{"compound": "Ba3 Cs2 O14 P4", "space_group": "P2_12_12_1", "measured": "a = 9.017, b = 9.606, c = 18.689 Å (296 K, diffraction, on the paper's own axes)", "method": "RPBE", "unit-cell parameter a [Å]": 9.180, "lattice constant b [Å]": 10.152, "c-axis lattice parameter [Å]": 19.339}
{"compound": "O2 Sb1", "space_group": "Pna2_1", "measured": "a = 5.444, b = 4.809, c = 11.769 Å (cervantite (orthorhombic), 300 K, powder XRD full-profile refinement, on the paper's own axes)", "method": "HSEsol", "unit-cell parameter a [Å]": 5.405, "lattice constant b [Å]": 4.793, "c-axis lattice parameter [Å]": 11.721}
{"compound": "OsO4", "space_group": "C2/c", "method": "vdW-DF2", "unit-cell parameter a [Å]": 9.493, "lattice constant b [Å]": 4.566, "c-axis lattice parameter [Å]": 8.704, "β [°]": 116.44}
{"compound": "NaCl-type NdN", "measured": "a = 5.131 Å (NaCl type)", "method": "vdW-DF3-opt2", "unit-cell parameter a [Å]": 5.132}
{"compound": "CoTa2O6", "space_group": "P42/mnm", "measured": "a = 4.73, c = 9.16 Å (trirutile)", "method": "PBE+U", "unit-cell parameter a [Å]": 4.804, "c-axis lattice parameter [Å]": 9.206}
{"compound": "MgZn2-type HfMn2", "measured": "a = 5.007, c = 8.237 Å (MgZn2 type (C14))", "method": "B3LYP", "unit-cell parameter a [Å]": 5.329, "c-axis lattice parameter [Å]": 8.577}
{"compound": "Zr5Ge3", "space_group": "P63/mcm", "measured": "a = 7.99 Å", "method": "rev-vdW-DF2", "unit-cell parameter a [Å]": 8.060, "c-axis lattice parameter [Å]": 5.589}
{"compound": "B2 ZrCo", "measured": "a = 3.194 Å (diffraction)", "method": "vdW-DF2", "unit-cell parameter a [Å]": 3.259}
{"compound": "inverse Heusler Fe2CoGa", "method": "HSEsol", "unit-cell parameter a [Å]": 5.746}
{"compound": "colquiriite-type LiSrAlF6", "measured": "a = 5.07, c = 10.19 Å (single crystal)", "method": "r²SCAN0", "unit-cell parameter a [Å]": 5.034, "c-axis lattice parameter [Å]": 10.254}
{"compound": "cubic Laves phase GdFe2", "measured": "a = 7.4 Å (X-ray diffraction)", "method": "r²SCAN+rVV10", "unit-cell parameter a [Å]": 7.345}
{"compound": "half-Heusler ZrCoSb", "measured": "a = 6.068 Å (half-Heusler)", "method": "HSE06", "unit-cell parameter a [Å]": 6.029}
{"compound": "CsCl-type TlBr", "space_group": "Pm-3m", "measured": "a = 3.97 Å (cubic)", "method": "RPBE", "unit-cell parameter a [Å]": 4.203}
{"compound": "Ti2SnC MAX phase", "measured": "a = 3.163, c = 13.679 Å (211 MAX phase)", "method": "HSE06", "unit-cell parameter a [Å]": 3.141, "c-axis lattice parameter [Å]": 13.769}
{"compound": "tetragonal BaTiO3", "space_group": "P4mm", "measured": "a = 3.99 Å", "method": "r²SCAN+D3", "unit-cell parameter a [Å]": 3.965, "c-axis lattice parameter [Å]": 4.072}
{"compound": "CuSCN", "space_group": "Pbca", "measured": "a = 6.662, b = 10.994, c = 7.224 Å (diffraction, on the paper's own axes)", "method": "PBE", "unit-cell parameter a [Å]": 6.707, "lattice constant b [Å]": 11.027, "c-axis lattice parameter [Å]": 7.266}
{"compound": "Ca1 N2 Zn2", "space_group": "P-3m1", "measured": "a = 3.464, c = 6.01 Å (powder X-ray diffraction)", "method": "PBE", "unit-cell parameter a [Å]": 3.472, "c-axis lattice parameter [Å]": 6.043}
{"compound": "Na3 Si17", "space_group": "Fd-3m", "measured": "a = 14.712 Å (clathrate-II, 300 K, synchrotron powder XRD)", "method": "revPBE+D3", "unit-cell parameter a [Å]": 14.560}
{"compound": "Bi2 Nb2 O9 Sr1", "space_group": "Cmc2_1", "measured": "a = 25, b = 5.506, c = 5.506 Å (diffraction, on the paper's own axes)", "method": "r²SCAN+D4", "unit-cell parameter a [Å]": 24.842, "lattice constant b [Å]": 5.554, "c-axis lattice parameter [Å]": 5.564}
{"compound": "zircon-type TmPO4", "measured": "a = 6.829, c = 5.98 Å (diffraction)", "method": "HSEsol", "unit-cell parameter a [Å]": 6.760, "c-axis lattice parameter [Å]": 5.902}
{"compound": "orthorhombic Fe7C3", "space_group": "Pnma", "measured": "a = 4.537, b = 6.892, c = 11.913 Å (diffraction, on the paper's own axes)", "method": "BEEF-vdW", "unit-cell parameter a [Å]": 4.527, "lattice constant b [Å]": 6.889, "c-axis lattice parameter [Å]": 11.800}
{"compound": "cubic CoSe2", "space_group": "Pa-3", "measured": "a = 5.859 Å", "method": "BEEF-vdW", "unit-cell parameter a [Å]": 5.924}
{"compound": "Cl2 Hg1", "space_group": "Pnma", "measured": "a = 12.735, b = 5.963, c = 4.325 Å (diffraction, on the paper's own axes)", "method": "B3LYP", "remark": "it relaxed far from the starting structure", "unit-cell parameter a [Å]": 15.237, "lattice constant b [Å]": 6.901, "c-axis lattice parameter [Å]": 4.319}
{"compound": "A-type Pr2O3", "space_group": "P-3m1", "measured": "a = 3.851, c = 5.996 Å (hexagonal La2O3 type)", "method": "PBE", "unit-cell parameter a [Å]": 3.907, "c-axis lattice parameter [Å]": 6.150}